DFT results

In experiments on bulk InAs (zinc blende, F-43m), the band gap is 0.42 eV. PBEsol+D3(BJ) gives the tetragonal InAs(001) surface [#136] (8.6 Å thick layer) a calculated smallest direct gap of 0.751 eV.
LDA predicts that the monoclinic Cd2ZnS2Te(010) surface [#8] (4.1 Å thick layer) has a calculated smallest direct gap of 2.279 eV.
LDA predicts that monoclinic CuSn2GaO4 [#12] has a calculated smallest direct gap of 1.480 eV.
HSE06 gives the orthorhombic Ba2CdP2(100) surface [#36] (6.7 Å thick layer) a calculated smallest direct gap of 1.351 eV.
HISS+SOC gives the (100) surface of Na2UO4 [Pbam] (8.5 Å film) a calculated smallest direct gap of 4.266 eV.
HSE06 gives a thin (001)-oriented layer of GaBr2 (around 10 angstroms thick, outermost bromine swapped out for chlorine) a calculated smallest direct gap of 4.180 eV.
HSE06 gives the monoclinic Sc5SbSe5(100) surface [#12] (5.8 Å thick layer) a calculated smallest direct gap of 0.523 eV.
HISS predicts that the orthorhombic BiGaO3(010) surface [#26] (11.8 Å thick layer) has a calculated smallest direct gap of 3.458 eV.
HSE06 gives the orthorhombic GaB2P3(100) surface [#44] (10.1 Å thick layer) a calculated smallest direct gap of 1.671 eV.
In the lab, bulk TlAsS2 (lorandite, P21/c) shows a band gap of 2.25 eV (single crystal, polarized optical spectroscopy). HSE06 predicts that an atomically thin sheet of triclinic TlAsS2 [#2] (layer number N = 1) has a calculated smallest direct gap of 2.172 eV.
HISS gives an atomically thin sheet of triclinic TiS2I2 [#2] (layer number N = 1) a calculated smallest direct gap of 2.261 eV.
LDA gives the rhombohedral ZnTiF6(11-20) surface [#148] (13.3 Å thick layer) a calculated smallest direct gap of 2.150 eV.